Calculated properties

With MACE-MPA-0 (machine-learned potential), we obtain for ZrTaC2 (space group Imma) an atomic volume of 12.0 Å^3/atom. Calculations on Mg2AsCl (space group P3m1) (+2.4% biaxial strain in the (0001) plane, other dimensions held) with GGA-PBEsol yield a mean nearest-neighbor separation of 2.557 Å, a shortest As–X distance (X in the first shell) of 2.629 Å and a maximum distance from As to its first-shell neighbors of 2.715 Å. Experimentally, Si3N4 (amorphous) has an electron mass of 0.5 m_e (film, approximate value). With GGA-PBE, we obtain for spinel silicon nitride a CBM effective mass of 0.38 mₑ. With GGA-PBE, we obtain for HfZr4N5 (space group I4/m) (+1.2% (100) biaxial strain) a lattice constant c of 4.641 Å, a density of 8.317 g/cm³, a mean nearest-neighbor separation of 2.270 Å, a shortest N–X distance (X in the first shell) of 2.247 Å, a maximum distance from N to its first-shell neighbors of 2.343 Å and a strain perpendicular to the (100) plane of -0.719 %. Calculations on calcium sulfate (space group F-43m) with GLLB-SC yield a theoretical band gap of 10.95 eV. With GGA-PBE, we obtain for TiIn (space group Pm-3m) a theoretical band gap of 0.00 eV. Calculations on SnGeSi4 (space group C222) with GFN1-xTB (tight binding) yield an atomic volume of 23.8 Å^3/atom. Calculations on AuAg3In (space group R3m) with DFT-LDA yield a density of states N(E) averaged over approximately E_F ± 0.2 eV of 0.274 states/eV per atom. Calculations on W7Mo (space group P-4m2) (+0.8% [001] uniaxial strain) with r²SCAN yield a density of states N(E) averaged over approximately E_F ± 0.2 eV of 0.296 states/eV per atom. Calculations on La2SnN2S2 (space group P-6m2) (external pressure of 1 GPa) with r²SCAN yield a lattice parameter along the a axis of 3.692 Å, a lattice constant c of 12.04 Å, a density of 5.708 g/cm³, a mean nearest-neighbor separation of 2.499 Å, a shortest Sn–X distance (X in the first shell) of 2.132 Å and a maximum distance from Sn to its first-shell neighbors of 2.132 Å. In experiments on MoB2 (phase not stated), the Debye temperature is 534 K (calorimetric, low temperature, acoustic modes only convention, low-temperature heat capacity). With PET-OMat-S (machine-learned potential), we obtain for α-molybdenum diboride an elastic stiffness constant C44 of 144.1 GPa, a polycrystalline Poisson's ratio ν (Hill average) of 0.267, an aggregate compressional wave velocity V_P of 8.115 km/s, a polycrystalline shear wave velocity of 4.577 km/s and a Debye temperature from elastic wave velocities of 734.3 K. Calculations on In2GaAlO6 (space group R3) with revTPSS yield a direction-averaged hole mass m_h (harmonic mean) of 1.911 mₑ. With GGA-PBEsol, we obtain for Ag2CuAl (space group Pmm2) (keeping the Ag2CuSn lattice) a density of states N(E) averaged over approximately E_F ± 0.2 eV of 0.351 states/eV per atom. With GGA-PBEsol, we obtain for Ir2PtCuAl8 (space group C222) (uniaxially strained by +2.4% along [001], zero transverse strain) a ΔE vs. the undeformed cell of 5.603 meV per atom and a σ_uniaxial (tensile > 0) of 4.743 GPa. Calculations on RhCo (space group R-3m) with r²SCAN yield a density of states N(E) averaged over approximately E_F ± 0.2 eV of 1.045 states/eV per atom, an average v_F of 4.187 10⁵ m/s, a DOS spin polarization near E_F of -63.30 % and a highest spin moment of any atom of 2.150 Bohr magnetons. Experiment gives unstrained PdSe2 (layered pentagonal, Pbca) a band gap of 0.5 eV (optical transmission and reflection). With r2SCAN+rVV10, we obtain for palladium diselenide (space group Pa-3) (under biaxial strain of +4.5% in the (001) plane, other dimensions fixed) a theoretical band gap of 0.00 eV.